According to DFT (r2SCAN), Cs2LiAlF6 (P-3m1) has a D_calc of 4.162 g/cm3, an average nearest-neighbor distance ⟨dNN⟩ of 2.095 Å, a cell parameter a of 6.194 Å, a c-axis length of 4.968 Å and an avg. NN distance at the Al site (6 neighbors) of 1.814 Å.
According to DFT (PBEsol), ScZr2NbO8 (I-4) has a volume of 10.9 Å³ per atom.
At the hybrid DFT (HSE06) level, ScCo2In (Fm-3m) shows a bulk elastic modulus of 149 GPa.
According to r²SCAN+rVV10, CoPdAs (F-43m) (cell parameters taken from RuPdAs) has a spin polarization P close to the Fermi level of -16.94 % and a maximum atom-resolved spin moment of 1.403 μ_B.
According to rigid-ion Morse (force field), ordered Mg0.75Zn0.25O (Cmmm) (biaxially strained by +2% in the (001) plane, cell otherwise fixed) has an E_strained − E_unstrained of 9.218 meV atom⁻¹ and a half-trace of the in-plane stress tensor (compression negative) of 7.465 GPa.
At the DFT (PBEsol) level, GaAl2PAs2 (I-4m2) shows a bulk elastic modulus of 76 GPa.
According to DFT (r2SCAN), Pt2Ni2CuRu3 (Fmmm) has a volume of 13.1 Å³ per atom.
According to DFT (PBEsol), KNaLi2Te2 (P4mm) has a ΔHf of -1.01 eV atom⁻¹.
According to DFT (LDA), L12 Pt3Ag (Pm-3m) (+0.8% biaxial strain in the (001) plane) has a volume of 15.0 Å³ per atom. As measured, unstrained Pt3Ag (Pm-3m) has a volume of 14.83 Å³/atom (diffraction).
At the DFT (r2SCAN) level, Hf2Pd3PtAu2 (C222) shows a volume of 16.5 Å³ per atom.
At the PET-OMat-S (machine-learned potential) level, Ni2SnPb7 (C2) shows a volume of 28.0 Å³ per atom.
At the hybrid DFT (HSE06) level, PdNiGe (P4/nmm) (+0.5% uniaxial strain along [001]) shows a calculated bandgap energy of 0.00 eV.
According to DFT (r2SCAN), CaYPt4In2 (P-6m2) has a volume of 20.3 Å³ per atom.
At the hybrid DFT (HSE06) level, YPd2Al (P63/mmc) (+2.25% shear, axes [11-20] and [1-100]) shows a density of states within about 0.2 eV of the Fermi energy of 0.462 states/eV per atom, an E_strained − E_unstrained of 0.327 meV atom⁻¹ and a shear stress of 0.459 GPa.
At the DFT (PBEsol) level, K2CdSnS4 (I-42m) (at 1.5 GPa) shows a lowest q = 0 optical phonon frequency ν_opt (minus sign if imaginary) of 68.66 cm^-1, a ⟨ε∞⟩ of 5.381, a direction-averaged n(0) of 2.320 and a linear birefringence (e-ray index minus o-ray index) of 0.312.
According to r²SCAN-L, Ba2As (Fm-3m) has a density of states within about 0.2 eV of the Fermi energy of 0.666 states/eV per atom and a mean Fermi velocity ⟨vF⟩ of 3.808 10⁵ m/s.